formula; space group; system; theory; computed band gap [eV]; experimental value
hexagonal AlInO₃; P6₃/mmc; -; DFT-PBE; 2.14; -
rhombohedral AlB₂N₃; R32; -; DFT-HSE06; 3.44; -
rutile HfO₂; -; -; GW (G₀W₀@PBE); 5.44; HfO2 (P21/c): band gap = 5.9 eV
AuSi2N3; Cmc21; -; rSCAN; 1.97; -
WSSe; P-6m2; on the lattice of ReSSe; DFT-r2SCAN; 0.95; WSSe (P3m1): optical gap = 1.9 eV (film, 1 layer, 0 K, photoluminescence)
tetragonal ZrSi₅N₈; I-4; -; GFN1-xTB (tight binding); 1.84; -
GeSSe; -; sheet, +1.5% in-plane biaxial strain; DFT-HSE06; 0.91; -
rhombohedral ordered In₀.₅Al₀.₅N; R3m; P = 8 GPa; PBE0@PBE; 2.69; In0.5Al0.5N (alloy, wurtzite, P63mc): optical gap = 2.56 eV (film, sputtered on sapphire, degenerate n-type 10^20-10^21 cm-3, Burstein-Moss shifted)